DFT results

Calculations on TiWPtCu (space group Pmmm, No. 47) with GGA-PBEsol yield a Hill-averaged Poisson ratio of 0.337, a vL (polycrystal) of 4.880 km/s, a polycrystalline transverse sound velocity of 2.422 km/s and a Debye temperature from elastic constants of 334.1 K.
Calculations on rhombohedral graphite (C) (space group R-3m) (at 3 GPa) with GFN1-xTB (tight binding) yield a V/N of 7.9 Å3/atom. Measurements on C (R-3m) at ambient pressure find a volume of 8.74 Å³/atom (diffraction).
With PET-MAD-S 1.6 (machine-learned potential), we obtain for FrBiF6 (space group R-3) a softest optical mode frequency at q = 0 (negative if unstable) of 47.97 cm^-1.
Calculations on ScO2 (space group C2/m, No. 12) (uniaxially strained by -1.5% along [100]) with PET-OMat-S+D3(BJ) (machine-learned potential) yield a V/N of 10.6 Å3/atom.
Calculations on WMo2Se2Te4 (space group P-6m2, No. 187) (-3% (0001) biaxial strain) with HSE06 yield a calculated band gap of 1.02 eV.
Calculations on Ti2AlC (space group R-3m, No. 166) (-1.5% (11-20) biaxial strain) with GGA-PBEsol yield a softest optical mode frequency at q = 0 (negative if unstable) of 187.0 cm^-1.
Calculations on A15 Zr3Sn with GGA-PBEsol (remark: doubtful) yield a room-temperature resistivity of 87.3 μΩ·cm.
Calculations on Sr3Ca3Pt3AgAu2 (space group C2, No. 5) with optPBE-vdW yield a ΔEf of -0.84 eV per atom.
With PET-OMat-S (machine-learned potential), we obtain for LaSc2In3 (space group P4/mmm, No. 123) an elastic stiffness coefficient c11 of 55.11 GPa, an elastic stiffness coefficient c12 of 61.97 GPa, an elastic stiffness coefficient c13 of 53.56 GPa, an elastic stiffness coefficient c33 of 74.28 GPa and an elastic stiffness coefficient c44 of 50.79 GPa.
Calculations on ScZr2Si (space group I-4m2, No. 119) (fixed ScZr2Al cell) with GGA-PBEsol yield an average DOS within approximately ±0.2 eV of the Fermi level of 1.084 states/eV per atom, an average Fermi velocity of 2.651 10⁵ m/s, a ħω_p (directional average) of 3.351 eV, an ωp (basal plane) of 3.636 eV, a c-axis Drude plasma frequency of 2.689 eV and a ρ0λ averaged over transport directions of 13.22 10⁻¹⁶ Ω m².
With r²SCAN, we obtain for ordered In0.25Ga0.75As0.5Sb0.5 (space group Amm2, No. 38) a V/N of 27.2 Å3/atom.
Calculations on CaMgBiCl (space group R-3m, No. 166) with vdW-DF3-opt1 (remark: without LO-TO splitting) yield a highest-frequency Γ mode without LO–TO splitting of 248 cm^-1.
Calculations on FeBe3 (space group P4/mmm, No. 123) (uniaxially strained by +0.8% along [110]) with r2SCAN+SOC (remark: not the ground state) yield a magnetic moment per atom of 0.00 μB/atom.
Calculations on LiAgTaNbO6 (space group R3) with rSCAN yield a V/N of 11.6 Å3/atom.
Calculations on VMnAl (space group I4mm, No. 107) with HSE06 yield a softest optical mode frequency at q = 0 (negative if unstable) of 252.6 cm^-1.
Calculations on Pt2CuAl (space group Cmmm, No. 65) with SCAN yield an average DOS within approximately ±0.2 eV of the Fermi level of 0.289 states/eV per atom, an average Fermi velocity of 8.011 10⁵ m/s and a relative total energy (I4/mmm phase taken as zero) of 49.22 meV/atom.
With PBEsol+DMFT, we obtain for RhPt4Al5 (space group P4/mmm, No. 123) (fixed RhNi4Al5 cell) a calculated band gap of 0.00 eV.
With GW (G₀W₀@PBE), we obtain for Mg3HgS4 (space group P-43m) (at 4 GPa) a calculated band gap of 3.44 eV.
Calculations on La2SeSHF (space group P-6m2) (2 + 2 superlattice) with r²SCAN yield a V/N of 19.8 Å3/atom.
Calculations on CaYNi2 (space group P4/mmm, No. 123) with HSE06 yield an incompressibility of 57 GPa.
With PET-OMat-S+D3(BJ) (machine-learned potential), we obtain for Al2B3N5 (space group Imm2, No. 44) a V/N of 7.6 Å3/atom.
With r2SCAN+rVV10, we obtain for Ba4PbTeSe4 (space group I4/m) a ΔEf of -1.98 eV per atom.
With HSE06, we obtain for BaLaAgS3 (space group Cmcm, No. 63) a V/N of 26.4 Å3/atom.
With r²SCAN, we obtain for BiAlF6 (space group R-3, No. 148) (remark: doubtful) a hole effective mass (harmonic mean over directions) of 7.361 m_e.
Calculations on IrPdNi2Ge2 (space group P4mm, No. 99) with GGA-PBEsol yield an average DOS within approximately ±0.2 eV of the Fermi level of 0.416 states/eV per atom, a Hill shear modulus of 57.42 GPa, an aggregate Young's modulus Y (VRH) of 158.2 GPa, an elastic stiffness coefficient c11 of 252.6 GPa, an elastic stiffness coefficient c12 of 201.6 GPa and an elastic stiffness coefficient c13 of 172.2 GPa.
With r2SCAN+rVV10, we obtain for ordered Hf0.5Ti0.5Sn (space group P4/mmm, No. 123) (fixed HfTiAl2 cell) an average DOS within approximately ±0.2 eV of the Fermi level of 0.452 states/eV per atom and an average Fermi velocity of 5.431 10⁵ m/s.
With HSE12, we obtain for ZnTi (space group P-6m2, No. 187) a calculated band gap of 0.00 eV.
With LDA, we obtain for Ta2CN (space group P-3m1) a ΔEf of -0.79 eV per atom.
Calculations on Zr3PdCu2Al3 (space group P-62m, No. 189) with HSE12s+SOC yield an average DOS within approximately ±0.2 eV of the Fermi level of 0.411 states/eV per atom.
With HSE06, we obtain for YCu4Ag (space group F-43m, No. 216) (remark: doubtful: it includes the strain energy of another functional's geometry) a ΔEf of -0.22 eV per atom.
With Stillinger-Weber (force field), we obtain for ordered Cd0.2Zn0.8Te (space group R3m, No. 160) an elastic stiffness coefficient c44 of 17.44 GPa, a Hill-averaged Poisson ratio of 0.321, a vL (polycrystal) of 3.682 km/s, a polycrystalline transverse sound velocity of 1.890 km/s and a Debye temperature from elastic constants of 204.1 K.
With HSE06, we obtain for TaCoNiCu (space group Pmmm, No. 47) (remark: doubtful: a missing or small moment may come from starting with too little spin, or none; without LO-TO splitting) a highest-frequency Γ mode without LO–TO splitting of 246 cm^-1.